DFT results

At the BEEF-vdW level, rock-salt CaS [Fm3̄m, cubic] shows an a-axis lattice constant of 5.741 Å. As measured, it has a = 5.69 Å (cubic). At the PBE0 level, CrB-type ScSi [Cmcm] shows an a-axis lattice constant of 3.986 Å, a b-axis length of 9.866 Å and a unit-cell parameter c of 3.646 Å. In the lab, it shows a = 3.988, b = 9.882, c = 3.659 Å (powder, experimental cell quoted from ICSD 42946, on the paper's own axes). At the MS2 level, Cs₂Hg₃I₈ [Cm, monoclinic] shows an a-axis lattice constant of 7.511 Å, a b-axis length of 22.331 Å, a unit-cell parameter c of 7.943 Å and an angle between the a and c axes of 109.48 °. At the HSE06+D3 level, Ba2HgS5 [Pnma] shows an a-axis lattice constant of 12.071 Å, a b-axis length of 8.488 Å and a unit-cell parameter c of 8.229 Å. Measurements on it find a = 12.19, b = 8.677, c = 8.371 Å (293 K, diffraction, on the paper's own axes). At the optB88-vdW level, Tl2Hg3Se4 [C2/c] shows an a-axis lattice constant of 12.245 Å, a b-axis length of 7.058 Å, a unit-cell parameter c of 13.581 Å and an angle between the a and c axes of 116.58 °. At the LDA level, BiMn2O5 [Pbam] shows an a-axis lattice constant of 7.313 Å, a b-axis length of 8.456 Å and a unit-cell parameter c of 5.621 Å. In the lab, it shows a = 7.54, b = 8.534, c = 5.766 Å (diffraction, on the paper's own axes). According to vdW-DF3-opt2, CsSnI₃ [Pnma, orthorhombic] (remark: it relaxed far from the starting structure) has an a-axis lattice constant of 8.929 Å, a b-axis length of 12.336 Å and a unit-cell parameter c of 8.195 Å. In the lab, CsSnI3 (Pnma) shows a = 10.35, b = 4.763, c = 17.684 Å (300 K, X-ray diffraction, on the paper's own axes). According to rev-vdW-DF2, LiBa₄Ga₅Se₁₂ [P4̄2₁c, tetragonal] has an a-axis lattice constant of 13.678 Å and a unit-cell parameter c of 6.534 Å. Measurements on LiBa4Ga5Se12 (P-421c) find a = 13.591, c = 6.515 Å (93 K, diffraction). According to rev-vdW-DF2, L10 NbIr has an a-axis lattice constant of 2.859 Å and a unit-cell parameter c of 3.876 Å. Experimentally, it has a = 2.85, c = 3.861 Å (diffraction). According to rev-vdW-DF2, tetragonal spinel Mn₃O₄ has an a-axis lattice constant of 5.735 Å and a unit-cell parameter c of 9.380 Å. Experiment gives it a = 5.762, c = 9.47 Å (hausmannite). At the RPBE level, Sr₂ZnSn₂OS₆ [P4̄2₁m, tetragonal] shows an a-axis lattice constant of 9.922 Å and a unit-cell parameter c of 6.534 Å. Experimentally, it has a = 9.664, c = 6.33 Å (tetragonal). At the r2SCANh level, Ba₂ZnV₂O₈ [P2₁/c, monoclinic] shows an a-axis lattice constant of 7.931 Å, a b-axis length of 16.173 Å, a unit-cell parameter c of 6.140 Å and an angle between the a and c axes of 90.44 °. At the BEEF-vdW level, Zn₂Mo₃O₈ [P6₃mc, hexagonal] shows an a-axis lattice constant of 5.833 Å and a unit-cell parameter c of 10.102 Å. As measured, it has a = 5.776 Å (synchrotron powder diffraction). At the HSE06+D3 level, defect chalcopyrite ZnIn₂Te₄ shows an a-axis lattice constant of 6.060 Å and a unit-cell parameter c of 12.159 Å. When it is measured, a = 6.122, c = 12.24 Å (defect chalcopyrite, 298 K). According to optB88-vdW, chalcopyrite CdSiAs₂ [I4̄2d, tetragonal] has an a-axis lattice constant of 5.959 Å and a unit-cell parameter c of 11.055 Å. Experimentally, CdSiAs2 (I-42d) has a = 5.885, c = 10.881 Å (experimental value quoted from earlier work). At the LAK level, B2 ZrRu [Pm-3m] shows an a-axis lattice constant of 3.309 Å. Measurements on it find a = 3.253 Å (diffraction). At the PBEsol level, Pb2V2O5(SeO3)2 [P-1] shows an a-axis lattice constant of 6.813 Å, a b-axis length of 7.153 Å, a unit-cell parameter c of 9.799 Å, an interaxial angle alpha of 96.85 °, an angle between the a and c axes of 93.19 ° and an angle between the a and b axes of 95.62 °. According to AM05, cubic RbBH₄ [F4̄3m, cubic] has an a-axis lattice constant of 7.005 Å. According to LAK, YGa₂ [P6/mmm, hexagonal] has an a-axis lattice constant of 4.235 Å and a unit-cell parameter c of 4.168 Å. Experiment gives YGa2 (P6/mmm) a = 4.211, c = 4.112 Å (diffraction). At the LAK level, Ta₂AlC MAX phase [P6₃/mmc, hexagonal] shows an a-axis lattice constant of 3.093 Å and a unit-cell parameter c of 14.012 Å. When it is measured, a = 3.07, c = 13.8 Å (MAX phase). According to r2SCAN, cubic pyrochlore AgSbO₃ has an a-axis lattice constant of 10.285 Å. As measured, AgSbO3 (Fd-3m) has a = 10.27 Å (powder X-ray diffraction). At the PBE level, LaRhO₃ [Pnma, orthorhombic] shows an a-axis lattice constant of 5.848 Å and a b-axis length of 7.928 Å. In the lab, it shows a = 3.94 Å (perovskite, only a listed, on the paper's own axes). According to r2SCAN0, GdIr2 [Fd-3m] has an a-axis lattice constant of 7.530 Å. As measured, it has a = 7.55 Å (C15 Cu2Mg type). According to AM05, spinel LiTi2O4 [Fd-3m] has an a-axis lattice constant of 8.363 Å. In the lab, it shows a = 8.403 Å (normal spinel, powder x-ray diffraction).